Ga2AuLa (space group R-3m, no. 166), +1.5% biaxial strain parallel to (0001) by PET-MAD-S 1.6 (machine-learned potential) -> E(ε) − E(0) 5.404 meV per atom, average in-plane stress (σxx + σyy)/2 (tensile > 0) 2.530 GPa
indium monoantimonide (space group I41/amd, no. 141) by HSE06 (remark: doubtful: it relaxed to a cell whose proportions differ from the given one's by over 8%) -> DOS near EF (about ±0.2 eV) 0.413 states/eV per atom, ⟨vF⟩ 12.89 10⁵ m/s
Mg4Se3O (space group P-43m, no. 215) by r²SCAN -> calculated direct band gap 1.859 eV
CuNa2RbS2 (space group I4/mmm, no. 139) by HSE06 -> lowest ω_opt(Γ) (< 0 if imaginary) 11.76 1/cm
Ni3AgAu2In6 (space group R-3), +4.5% biaxial strain in the (0001) plane by HSE12 -> calculated band gap Eg 0.00 eV
SnSr3Se4 (space group Pm-3m, no. 221) by MS0 (remark: doubtful: the cell and its end members may not have kept one structure) -> mixing enthalpy with respect to Fm-3m SnSe and Fm-3m SrSe 10.45 meV per atom
BeHg2Te3 (space group Cmc21) by MACE-MPA-0+D3(BJ) (machine-learned potential) -> average volume per atom 30.1 Å³ per atom
trilithium tantalate (space group C2/m, no. 12), -2% biaxial strain parallel to (001) by GGA-PBEsol -> average volume per atom 9.0 Å³ per atom; vs experiment: unstrained Li3TaO4 (C2/c): volume = 9.43 Å³/atom (293 K, diffraction)